Calculated properties

We ran PET-OMat-S (machine-learned potential) on MgRuGa (Pmmm) and found that its mean atomic volume is 18.6 Å³ per atom.
We ran hybrid DFT (HSE06) on FeRh3Al2 (P4/mmm) (ε_[100] = -3%, uniaxial) and found that its total magnetic moment per atom is 0.76 μ_B/atom.
When TiMoZn4 (P4/mmm) is calculated with MACE-MPA-0 (machine-learned potential) (remark: doubtful: it relaxed to a cell whose proportions differ from the given one's by over 8%), the incompressibility is 129 GPa.
We ran DFT (r2SCAN) on NbAu3 (Pmmn) and found that its ΔEf is -0.08 eV/atom.
When Ta3W2Mo (Cmmm) is calculated with HISS, the mean atomic volume is 16.7 Å³ per atom.
We ran DFT (r2SCAN) on Mn2FeMoO6 (R3) (remark: doubtful) and found that its stiffness matrix element C44 is 65.82 GPa, its max. atomic spin moment ms is 4.022 Bohr magnetons, its ν_VRH is 0.363, its longitudinal sound speed in the polycrystalline material is 6.900 km s⁻¹, its transverse sound velocity vt of the polycrystalline aggregate is 3.204 km s⁻¹ and its θD from elastic constants is 491.4 K. When it is measured, the ordered moment is 4 μB (for Mn, 10 K, powder neutron diffraction).
We ran optB86b-vdW on Sn2GeSiO6 (R3) (remark: doubtful: it includes the strain energy of another functional's geometry) and found that its ΔEf is -2.01 eV/atom.
When Mo6RuCu (Pm-3) is calculated with DFT (PBEsol), the density ρ is 10.47 g/cm³, the average nearest-neighbour interatomic distance is 2.515 Å, the lattice parameter a is 4.897 Å and the mean distance between the ruthenium site and the 12 closest atoms is 2.739 Å.
We ran DFT (r2SCAN) on PdAu2Zn (P4mm) (remark: doubtful: two programs disagree under PBEsol) and found that its lattice parameter a is 2.953 Å and its lattice parameter c is 7.251 Å.
When ordered Cu4Sn0.5Si0.5 (P4/m) is calculated with hybrid DFT (HSE06), the maximum phonon frequency at Γ (simulation cell) is 276.2 cm-1 and the ΔE_mix vs. I4/m Cu4Si and I4/m Cu4Sn is 3.827 meV atom⁻¹.
When Ba2HfS4 (I4/mmm) ((001) plane strained biaxially by -2.25%) is calculated with DFT (r2SCAN) (remark: doubtful), the relative permittivity εr (electronic contribution, averaged over directions) is 6.298 and the long-wavelength index of refraction (isotropic average) is 2.510.
When HfNbCGa (P63mc) is calculated with MACE-MPA-0 (machine-learned potential), the lowest q = 0 optical phonon frequency ν_opt (minus sign if imaginary) is 62.30 cm-1.